Within rev-vdW-DF2, Hf$_{2}$ZrSn$_{2}$S$_{10}$ (space group P$\bar{3}$m1, #164) is found to have an E$_{form}$ of -1.24 eV/atom. GeAsS$_{3}$ (space group C2/m, #12) (on the lattice of SiAsS3) was studied in B3PW91, where its calculated band-gap energy equals 2.47 eV. Na$_{2}$AuGaF$_{6}$ (space group C2/m, #12) (+1% biaxial strain in the (100) plane) was studied in HSE06, where its calculated direct band gap equals 4.728 eV, its strain energy per atom equals 0.152 meV/atom and its average in-plane stress (tensile positive) equals 0.487 GPa. Within r2SCAN, LiAgCuTaTe$_{4}$ (space group P222, #16) is found to have an E$_{form}$ of -0.48 eV/atom. Sc$_{4}$Mn$_{4}$PbSi$_{3}$ (space group I4mm, #107) (no spin) was studied in PBEsol, where its mean density of states in a window of roughly ±0.4 eV centred on E$_{F}$ equals 0.893 states/eV per atom and its energy relative to the FM-initialized state equals 23.67 meV per Mn atom. Within SevenNet-0 (machine-learned potential), CaCuOSe (space group P4/nmm, #129) is found to have a lowest q = 0 optical phonon frequency ν$_{opt}$ (minus sign if imaginary) of -90.28 cm⁻¹. wurtzite germanium carbide (space group P6$_{3}$mc, #186) was studied in PBEsol, where its mean atomic volume equals 11.9 Å³ per atom. Within LDA, Cd$_{2}$Pb (space group Fm$\bar{3}$m, #225) is found to have a lowest q = 0 optical phonon frequency ν$_{opt}$ (minus sign if imaginary) of 78.99 cm⁻¹. Ag$_{2}$PuCl$_{6}$ (space group C2/m, #12) was studied in HSE06 (remark: doubtful), where its electron effective mass equals 6.36 mₑ. Within LDA, Te$_{2}$O$_{3}$F$_{2}$ (space group P$\bar{1}$, #2) (+2.4% uniaxial strain along [100]) is found to have a calculated band-gap energy of 3.35 eV. Hf$_{2}$PdPtGe$_{2}$ (space group Pmc2$_{1}$, #26) was studied in MACE-MPA-0 (machine-learned potential), where its bulk elastic modulus equals 180 GPa. Within LDA, MnAl$_{6}$ (space group Cmcm, #63) (-0.75% uniaxial strain along [001]) is found to have a mean density of states in a window of roughly ±0.4 eV centred on E$_{F}$ of 0.336 states/eV per atom. Within AM05, indium(III) nitride (InN) (space group P4$_{2}$/mnm, #136) (-1% biaxial strain in the (001) plane) is found to have a mean atomic volume of 16.1 Å³ per atom. When unstrained InN (P63mc) is measured, the volume is 15.39 Å³/atom (diffraction). Within SevenNet-0 (machine-learned potential), AgIn$_{2}$H$_{7}$ (space group R$\bar{3}$m, #166) (remark: without LO-TO splitting) is found to have a highest Γ-point phonon frequency of 1096 cm⁻¹. Within PBEsol, C$_{4}$H$_{4}$As$_{8}$ (space group P2$_{1}$/c, #14) (at 4 GPa) (remark: doubtful: it relaxed to a cell whose proportions differ from the given one's by over 8%) is found to have a mean atomic volume of 14.6 Å³ per atom. C14H12F4Br2N2 (space group P21/c) was studied in r2SCAN+D3(BJ) (remark: doubtful: the cell isn't fully relaxed), where its mean atomic volume equals 11.0 Å³ per atom. Ta$_{6}$GaSi (space group P$\bar{6}$m2, #187) was studied in TM, where its E$_{form}$ equals -0.10 eV/atom. Within MACE-MPA-0 (machine-learned potential), RhAl$_{5}$Ir$_{3}$ (space group Imm2, #44) is found to have a lowest q = 0 optical phonon frequency ν$_{opt}$ (minus sign if imaginary) of 38.61 cm⁻¹. Within PET-OMAD-S (machine-learned potential), CuSiP$_{2}$ (space group I$\bar{4}$2d, #122) (-1.2% uniaxial strain along [100]) is found to have a mean atomic volume of 17.4 Å³ per atom. GeSe (space group P63/mmc) was studied in HSE06, where its mean density of states in a window of roughly ±0.2 eV centred on E$_{F}$ equals 0.102 states/eV per atom. Within PET-OMAD-S (machine-learned potential), TaAs2 (space group C2/m) (-1.5% uniaxial strain along [010]) is found to have a mean atomic volume of 17.6 Å³ per atom. Mg$_{4}$As$_{2}$N (space group I4/mmm, #139) was studied in PBEsol, where its E$_{form}$ equals -0.63 eV/atom. HfCo$_{6}$Ge$_{6}$ (space group P6/mmm, #191) (+0.8% biaxial strain in the (10-10) plane) was studied in PET-MAD-S 1.6 (machine-learned potential), where its strain energy per atom equals 1.947 meV/atom and its average in-plane stress (tensile positive) equals 2.995 GPa. CsRbCd$_{2}$SbP (space group P$\bar{3}$m1, #164) was studied in PET-OMat-S (machine-learned potential), where its bulk elastic modulus equals 22 GPa.